| formula | space group | system | method | remark | result | lab value |
|---|---|---|---|---|---|---|
| WSbI | P-6m2 | at 4.5 GPa | rev-vdW-DF2 | - | average DOS within approximately ±0.2 eV of the Fermi level 0.863 states/eV per atom | - |
| Mg<sub>6</sub>Cd<sub>2</sub>CN | P4/mmm | - | SevenNet-0 (machine-learned potential) | - | Voigt–Reuss–Hill shear modulus 26.41 GPa; E<sub>Hill</sub> 70.01 GPa; elastic stiffness coefficient c<sub>11</sub> 103.6 GPa; elastic stiffness coefficient c<sub>12</sub> 49.11 GPa; elastic stiffness coefficient c<sub>13</sub> 49.46 GPa; elastic stiffness coefficient c<sub>33</sub> 99.30 GPa | - |
| Ag<sub>6</sub>AsPO<sub>8</sub> | P23 | at 16 GPa | DFT (PBE) | - | calculated band gap 0.00 eV | - |
| alpha-NaFeO2-type LiNiO<sub>2</sub> | - | - | DFT (PBE) | - | average volume per atom 8.6 Å³/atom | - |
| thallium chloride TlCl | F-43m | - | DFT (PBEsol) | - | energy relative to the rock-salt phase 103.2 meV/atom | - |
| BeZnSeTe | P3m1 | +1.5% biaxial strain in the (0001) plane, other dimensions held | DFT (PBE) | doubtful | average high-frequency dielectric constant 7.293 | - |
| Cd<sub>3</sub>ZnTe<sub>2</sub>Se<sub>2</sub> | Pm | -2.25% biaxial strain in the (001) plane | DFT (PBEsol) | - | harmonic average of the effective mass of holes over crystal directions 0.160 m0; strain energy E<sub>s</sub> 7.176 meV/atom; mean biaxial stress (tension positive) -1.674 GPa | - |
| Hf3Zr2S10 | P-3m1 | - | HSE06@PBE | - | calculated lowest direct bandgap 2.579 eV | - |
| HfO2 | P42/nmc | - | hybrid DFT (HSE06) | - | calculated lowest direct bandgap 6.476 eV | HfO2 (monoclinic, P21/c): smallest direct gap = 5.61 eV (powder, 300 K, diffuse reflectance) |
| CaF2 | Fm-3m | - | DFT (PBE) | - | lowest zone-centre optic mode frequency (negative when imaginary) 233.3 cm-1; average high-frequency dielectric constant 2.267; static refractive index n(0) averaged over directions 1.506; double refraction (n<sub>e</sub> − n<sub>o</sub>) 0.000 | electronic permittivity = 2.06, refractive index = 1.433 (fluorite, at 589 nm); CaF2 (Fm-3m): size of the birefringence = 0.0025 (evaporated film, from columnar microstructure, optic axis normal to film) |
| In<sub>2</sub>PAs | P-4m2 | - | DFT (PBE) | - | length of lattice vector a 4.294 Å; lattice constant c 6.076 Å; crystal density 4.973 g/cc; mean NN distance 2.615 Å | - |
| barium cobalt nickel selenide Ba<sub>2</sub>CoNiSe<sub>4</sub> | P4mm | - | SevenNet-l3i5 (machine-learned potential) | - | lowest zone-centre optic mode frequency (negative when imaginary) 28.97 cm-1 | - |
| potassium thallium bromide KTlBr<sub>2</sub> | P-3m1 | - | DFT (r2SCAN) | - | effective mass of electrons 0.41 m0 | - |
| vanadium iron cobalt germanide VFeCoGe | F-43m | - | LAK | doubtful | average DOS within approximately ±0.2 eV of the Fermi level 0.356 states/eV per atom; mean carrier speed at the Fermi energy 2.296 10⁵ m/s; spin polarization near the Fermi level 15.79 %; largest atomic spin magnetic moment 1.653 μ_B | - |
| strontium lanthanum gallium oxide SrLaGaO<sub>4</sub> | I4mm | -1.5% biaxial strain in the (100) plane | DFT (r2SCAN) | - | average volume per atom 13.1 Å³/atom | - |
| AlSbP<sub>2</sub>I<sub>2</sub> | P2/m | - | PET-MAD-S 1.6 (machine-learned potential) | doubtful: it relaxed to a cell whose proportions differ from the given one's by over 8% | average volume per atom 27.4 Å³/atom | - |
| HfWTi2O8 | Imm2 | - | DFT (r2SCAN) | - | average volume per atom 11.2 Å³/atom | - |
| potassium sodium magnesium arsenide KNaMg<sub>2</sub>As<sub>2</sub> | P4mm | +3% biaxial strain in the (100) plane, other dimensions held | DFT (PBEsol) | - | effective mass of electrons 0.11 m0 | - |
| tungsten molybdenum sulfide WMoS<sub>4</sub> | - | two-dimensional crystal, +1% biaxial strain in its plane | PBE0@PBE | - | calculated band gap 2.69 eV | - |
| TaNbB2 | Amm2 | - | PET-MAD-S 1.6 (machine-learned potential) | - | average volume per atom 11.3 Å³/atom | - |
| L10 PtCo | - | - | SCAN | not the ground state; doubtful: the run may have ended in a false, metastable or unconverged electronic or spin state | average DOS within approximately ±0.4 eV of the Fermi level 0.861 states/eV per atom; largest atomic spin magnetic moment 2.032 μ_B | ordered moment = 1.7 μB (for Co, on a powder) |
| barium zirconium titanium oxide Ba<sub>2</sub>ZrTiO<sub>6</sub> | P4mm | started as P4mm | HSEsol | - | calculated lowest direct bandgap 3.840 eV | - |
| wurtzite CdS | P63mc | +1.5% biaxial strain in the (0001) plane | PET-OMat-S (machine-learned potential) | - | average volume per atom 26.6 Å³/atom | unstrained CdS (P63mc): volume = 25.12 Å³/atom (diffraction) |
| ZrHfMgSrO6 | Pmm2, orthorhombic | under an applied pressure of 2 GPa | HSE06@PBE | - | calculated band gap 4.45 eV | - |
| Mo3ReS8 | No. 44 | - | GFN1-xTB (tight binding) | doubtful: it relaxed to a cell whose proportions differ from the given one's by over 8% | lowest zone-centre optic mode frequency (negative when imaginary) 18.37 cm-1 | - |
| AlBNAs | P-6m2 | at 4.5 GPa | AM05 | - | calculated band gap 0.00 eV | - |
| HfZr2SiO8 | P-4m2 | - | DFT (PBE) | - | crystal density 6.528 g/cc; mean NN distance 1.989 Å; length of lattice vector a 3.499 Å; lattice constant c 10.74 Å; average Si-site bond length (4 nearest neighbors) 1.915 Å | - |
| TaNbN2 | Imm2 | - | DFT (PBE) | - | Voigt–Reuss–Hill shear modulus 245.3 GPa; E<sub>Hill</sub> 588.4 GPa; ν<sub>VRH</sub> 0.200; longitudinal wave velocity of the polycrystalline aggregate 7.542 km/s; speed of sound (shear waves, polycrystal) 4.621 km/s | - |
| Ba2LaLi3O7 | Pmmm | - | DFT (PBEsol) | - | heat of formation -1.97 eV/atom | - |
| niobium chromium silicide NbCr<sub>2</sub>Si<sub>6</sub> | C222 | -1% biaxial strain in the (001) plane | TPSS | - | calculated band gap 0.00 eV | - |
| vanadium carbide V<sub>4</sub>C | Pm-3m | - | DFT (PBE) | - | average DOS within approximately ±0.2 eV of the Fermi level 1.266 states/eV per atom | - |
| cubic perovskite CsCaF<sub>3</sub> | Pm-3m | - | DFT (r2SCAN) | - | calculated band gap 8.05 eV | - |